DFT results

Task: estimate the DFT (PBE) result for Ga4Hf (space group #139).
Answer: bulk modulus 85 GPa

Task: estimate the G0W0 with spin-orbit coupling result for F6SbTl (space group #148).
Answer: calculated band gap 8.22 eV

Task: estimate the DD-r2SCANH with spin-orbit coupling result for CsGaHO10P3 (space group #5).
Answer: calculated band gap 9.62 eV

Q: What does r2SCAN meta-GGA give for VMo3 (space group R-3m) (no spin)?
A: The density is 9.37 g/cm³, the cohesive energy is 5.49 eV/atom and the states at Fermi level is 0.531 per eV per atom.

Task: estimate the DFT (PBE) result for LaRu4B4 (space group P42/n).
Answer: density 8.45 g/cm³, cohesive energy 6.72 eV/atom and states at Fermi level 0.79 per eV per atom

Q: What does r2SCAN+rVV10 give for BaO3Te (space group #11)?
A: The energy of formation is -2.15 eV/atom.

Q: What does r2SCAN meta-GGA give for CrF3Na (space group #15)?
A: The density is 3.35 g/cm³, the energy above competing phases is 97 meV/atom and the cohesive energy is 4.24 eV/atom.

Q: What does HSE06+D3 give for BiSe2 (space group #12)?
A: The net moment is 0.00 μB/atom.

Task: estimate the DD-r2SCANH with spin-orbit coupling result for half-Heusler LiNZn.
Answer: calculated band gap 2.13 eV
Experimentally, it has a band gap of 1.98 eV (photoacoustic spectroscopy).

Task: estimate the r2SCAN with independent particles and HSE06's gap, at 589 nm result for CuLaOS (space group #129) (gap: HSE06, wavelength: 589, thickness: 500).
Answer: refractive index at 589 nm, if that lies below the direct gap 2.60 and birefringence at 589 nm, if that lies below the direct gap 0.142

Task: estimate the r2SCAN meta-GGA result for Eu2F6Sr (space group #71).
Answer: volume 16.3 Å³/atom

Q: What does DFT (PBE) give for S5Sc3Tm2 (space group #166)?
A: The volume is 18.7 Å³/atom.

Task: estimate the DFT (PBE) result for CsMg2F5 (space group I41md).
Answer: net moment 0.00 μB/atom

Q: What does r2SCAN+U give for F6KV2 (space group #123)?
A: The volume is 14.3 Å³/atom.

Q: What does r2SCAN meta-GGA give for Ca2Lu2O5 (space group #12)?
A: The energy of formation is -3.52 eV/atom.

Task: estimate the r2SCAN+rVV10 result for RbAsF6 (space group R-3m).
Answer: density 3.87 g/cm³, energy above competing phases 5 meV/atom and cohesive energy 3.84 eV/atom

Task: estimate the r2SCAN meta-GGA result for CCaN2 (space group #140).
Answer: density 2.75 g/cm³, energy above competing phases 96 meV/atom and cohesive energy 5.75 eV/atom
Measurements on CCaN2 (trigonal, R-3m) find a density of 2.29 g/cm³ (293 K).

Q: What does HSE06 hybrid DFT give for LuBiTeS2 (space group R3m)?
A: The calculated least direct gap is 1.82 eV.

Q: What does DFT (PBE) give for NaVMoCl6 (space group P312)?
A: The net moment is 0.00 μB/atom.

Q: What does DFT (PBE) give for BeF6Mg2 (space group #4)?
A: The net moment is 0.00 μB/atom.

Task: estimate the an optimally tuned hybrid with spin-orbit coupling result for Cu3K3P2 (space group #166).
Answer: calculated band gap 2.32 eV

Q: What does r2SCAN meta-GGA give for Ta5PdSi2 (space group I4/mcm)?
A: The energy of formation is -0.45 eV/atom.

Task: estimate the r2SCAN+U result for Ba2CrO4 (space group #62).
Answer: volume 16.9 Å³/atom
In the lab, Ba2CrO4 (Pna21) shows a volume of 16.76 Å³/atom (diffraction).

Q: What does HSE06 hybrid DFT give for Hf2LuO8Ta (space group #1)?
A: The calculated least direct gap is 5.12 eV.